Simulation summary

B2 Mo2 W1 [P4/mbm, No. 127]
functional: GGA-PBEsol
enthalpy of formation: -0.40 eV/atom

VTl2F4 [I4/mmm], +0.8% biaxial strain in the (001) plane
functional: r²SCAN
average DOS within approximately ±0.2 eV of the Fermi level: 0.170 states/eV per atom
spin polarization near the Fermi level: 87.34 %
max. atomic spin moment m_s: 2.376 Bohr magnetons
strain-induced change in total energy: 0.605 meV atom⁻¹
average in-plane normal stress (+ tensile, − compressive): 0.810 GPa

ordered CdSe0.375Te0.625 [P3m1, No. 156]
functional: BLYP
computed bandgap energy: 0.17 eV

Ge1 P1 W2 [P4mm, No. 99]
functional: GGA-PBEsol
frequency of the lowest Γ-point optical mode (negative values denote imaginary frequencies): 142.1 cm⁻¹

ordered Ba0.75Ca0.25Se [Cmmm, No. 65], same cell size and shape as Ba3CaTe4
functional: HSE06
computed bandgap energy: 3.00 eV

barium fluorogermanate (BaGeF6) [R-3m, No. 166]
functional: GGA-PBEsol
enthalpy of formation: -3.13 eV/atom

ordered CaS0.2Se0.8 [Immm, No. 71]
functional: r²SCAN
shear sound speed (polycrystalline): 3.237 km/s
Debye temperature from elastic constants: 361.6 K

Se6 Si1 Sn2 [R-3, No. 148]
functional: rVV10
frequency of the lowest Γ-point optical mode (negative values denote imaginary frequencies): 52.05 cm⁻¹

BeHg3Te2S2 [Cmm2]
functional: optB88-vdW
enthalpy of formation: -0.25 eV/atom

Ga5P2As3 [Imm2]
functional: GGA-PBEsol
remark: doubtful
static ε_r: 14.4

dicalcium germanate (Ca2GeO4) [Fddd, No. 70]
functional: r²SCAN
electron band mass: 0.43 m_0

Bi2O3 [R-3c]
functional: HSE06
frequency of the lowest Γ-point optical mode (negative values denote imaginary frequencies): 71.67 cm⁻¹

Cd1 La3 Zn1 [Cmcm, No. 63]
functional: GGA-PBEsol
enthalpy of formation: -0.22 eV/atom

Ba3 Hf2 O9 Sn1 [P-3m1, No. 164]
functional: r²SCAN
remark: without LO-TO splitting
highest phonon wavenumber at q = 0 (without LO–TO splitting): 795 cm⁻¹

Fr1 Ga1 O2 [I-42d, No. 122]
functional: GGA-PBEsol
frequency of the lowest Γ-point optical mode (negative values denote imaginary frequencies): 61.31 cm⁻¹
mean electronic dielectric constant ε_∞: 3.914
n_∞ (orientational average): 1.978
birefringence n_∥ − n_⊥ relative to the optic axis: -0.019

Al1 As3 Ga1 In1 [P3m1, No. 156], uniaxial strain ε = +3% along [0001]
functional: GGA-PBEsol
strain-induced change in total energy: 7.629 meV atom⁻¹
uniaxial stress σ (positive in tension): 3.266 GPa

P1 Ru1 Sr1 [P4/nmm, No. 129]
functional: GGA-PBEsol
room-temperature resistivity: 42.0 uOhm cm

zinc-blende aluminium nitride, +2.4% shear, axes [001] and [110]
functional: BEEF-vdW
strain-induced change in total energy: 3.523 meV atom⁻¹
shear stress component: 4.403 GPa

ordered In0.2Al0.8P [R3m, No. 160]
functional: r²SCAN
frequency of the lowest Γ-point optical mode (negative values denote imaginary frequencies): 55.09 cm⁻¹
average lattice thermal conductivity at 300 K: 39.25 W m⁻¹ K⁻¹
300 K lattice thermal conductivity (LTC) transverse to the c axis: 51.23 W m⁻¹ K⁻¹
isotropic average of the lattice thermal conductivity tensor at 300 K in the absence of isotopic disorder: 39.31 W m⁻¹ K⁻¹

K2SrCd2S4 [C2/m]
functional: HSE06
crystal density: 3.417 g/cc
average nearest-neighbor distance: 2.748 Å
length of lattice vector a: 16.18 Å
unit-cell edge length b: 4.229 Å
lattice parameter c: 7.875 Å
conventional unit cell angle β: 110.6 deg

Ca1 Ir1 Pt1 Si2 [I-4m2, No. 119]
functional: MACE-MPA-0 (machine-learned potential)
stiffness matrix element C44: 44.67 GPa
ν_H: 0.333
speed of sound (longitudinal, polycrystalline): 4.234 km/s
shear sound speed (polycrystalline): 2.120 km/s
Debye temperature from elastic constants: 274.9 K

Ba1 Ga1 Pd1 Sr1 [R3m, No. 160], under an applied pressure of 2 GPa
functional: vdW-DF2
mean atomic volume: 35.1 Å3/atom

Cs2PbClI4Br [I4mm]
functional: GGA-PBEsol
average DOS within approximately ±0.4 eV of the Fermi level: 0.396 states/eV per atom
maximum phonon frequency at Γ (simulation cell): 203.3 cm⁻¹

Au1 Sn1 [Cmcm, No. 63]
functional: MACE-MPA-0 (machine-learned potential)
remark: doubtful: it relaxed to a cell whose proportions differ from the given one's by over 8%
enthalpy of formation: -0.17 eV/atom
lab value: Au1 Sn1 (P63/mmc): formation enthalpy = -30.8 kJ/mol, or -0.1596 eV/atom (solution calorimetry)